DFT results

With PBEsol, we obtain for WMoTi2Se2S2 in P3m1 (superlattice with a 1 + 1 repeat) a theoretical density of 8.202 g/cm3, a ⟨dNN⟩ of 2.455 Å, an a-axis lattice constant of 3.247 Å, a unit-cell edge length c of 13.25 Å, an average bond length from Mo to its 6 closest atoms of 2.518 Å and an average bond length from W to its 6 closest atoms of 2.522 Å.
Calculations on a 2D sheet of CrPCl (bilayer, 180° twist, P on top of P) with rev-vdW-DF2 yield a total magnetic moment per atom of 0.7 Bohr magnetons per atom.
With SCAN, we obtain for Nb4AlGaC2 in P-6m2 (1 + 1 superlattice) a density of electronic states g(E) within roughly 0.4 eV on either side of the Fermi level of 0.380 states/eV per atom.
With PBE+D3(BJ), we obtain for a 2D sheet of VSSe (180°-twisted bilayer, Se-on-V stacking) an a-axis lattice constant of 3.223 Å, a ⟨dNN⟩ of 2.386 Å, a separation of the outermost nuclei along the surface normal of 9.004 Å and an interlayer separation d (center to center) of 5.941 Å.
Calculations on lithium bismuthate in R-3c with PW91 yield an average electron effective mass of 0.54 mₑ.
With PBE, we obtain for NiCoSSe in P3m1 (superlattice with a 1 + 1 repeat) a theoretical density of 6.758 g/cm3, a ⟨dNN⟩ of 2.382 Å, an a-axis lattice constant of 3.517 Å, a unit-cell edge length c of 5.246 Å, an average bond length from Ni to its 8 closest atoms of 2.499 Å and an average bond length from Co to its 8 closest atoms of 2.440 Å.
With PBE+U, we obtain for NbVO4 in I-4m2 a largest atomic spin magnetic moment of 1.847 μ_B.
With PET-OMat-S (machine-learned potential), we obtain for NiMnAs in Pmm2 a formation enthalpy of -0.2 eV atom⁻¹.
Calculations on AlGaInScO6 in R3 (superlattice with a 1 + 1 repeat) with SevenNet-0 (machine-learned potential) yield a C44 of 62.72 GPa, a frequency of the highest optical mode at Γ in the computed cell of 636.0 cm-1, a ν (Hill average) of 0.310, an isotropic aggregate VP of 6.928 km/s, a transverse elastic wave velocity in the polycrystal of 3.635 km/s and a Debye temperature from elastic wave velocities of 547.3 K.
With LDA, we obtain for a 2D sheet of Ge2SbScSe5 (2L, parallel, top-layer Se over bottom-layer Sb) (remark: doubtful) a work function Φ of 4.0 eV.
With LDA+U, we obtain for GdGeSn in I-4m2 a total magnetic moment per atom of 2.4 Bohr magnetons per atom.
Calculations on PdNiPt2Ge4 in Pm (superlattice with a 1 + 1 repeat) with LDA yield a formation enthalpy of -0.4 eV atom⁻¹.
With PET-OMat-S (machine-learned potential), we obtain for BiMg2Li2As in P21/m (superlattice with a 4 + 4 repeat) a V/N of 20 A^3/atom.
With PBEsol, we obtain for Ruddlesden–Popper Ta2SrLi2O7 in I4/mmm a V/N of 12 A^3/atom. In experiments on it, the volume is 11.83 Å³/atom (diffraction).
With PBE, we obtain for PdNiSeTe in P3m1 a formation enthalpy of -0.2 eV atom⁻¹.
With LDA, we obtain for a 2D sheet of molybdenum diselenide (bilayer, 180° twist, Se on top of Se) an adhesion energy between the two layers of 0.091 J/m2.
Calculations on SnGe3Te2Se2 in R3m (2 + 2 superlattice) with PET-OMat-S (machine-learned potential) yield an incompressibility of 31 GPa.
Calculations on AgNaO in Pmmm (superlattice with a 1 + 1 repeat) with LDA yield a V/N of 14 A^3/atom. In experiments on AgNaO (I-4m2), the volume is 17.37 Å³/atom (diffraction).
With PET-OMat-S (machine-learned potential), we obtain for Tl2Eu in P63/mmc a V/N of 31 A^3/atom. In experiments on Tl2Eu (P63/mmc), the volume is 29.14 Å³/atom (diffraction).
Calculations on EuIn2Ge2 in P4mm with PET-OMat-S (machine-learned potential) yield a C44 of 11.95 GPa and a frequency of the highest optical mode at Γ in the computed cell of 205.4 cm-1.
With LDA, we obtain for a sheet of NbSe2 (two layers, turned 180°, Se over Se) a work function Φ of 5.8 eV.
With PBEsol, we obtain for TiWO4 in Cmmm a density of electronic states g(E) within roughly 0.4 eV on either side of the Fermi level of 0.567 states/eV per atom.
Calculations on MoWSe2S2 in P3m1 (superlattice with a 4 + 4 repeat) with PBE0 yield a calculated band-gap energy of 1.8 eV. When MoWSe2S2 (alloy, P63/mmc) is measured, the optical gap is 1.74 eV (nanostructure, UV-Vis absorbance).
Calculations on a 2D sheet of ordered AlTe0.5Se0.5 (2L, parallel, top-layer Se over bottom-layer Al) with HSE06@PBE yield a calculated minimum direct band gap of 2.501 eV.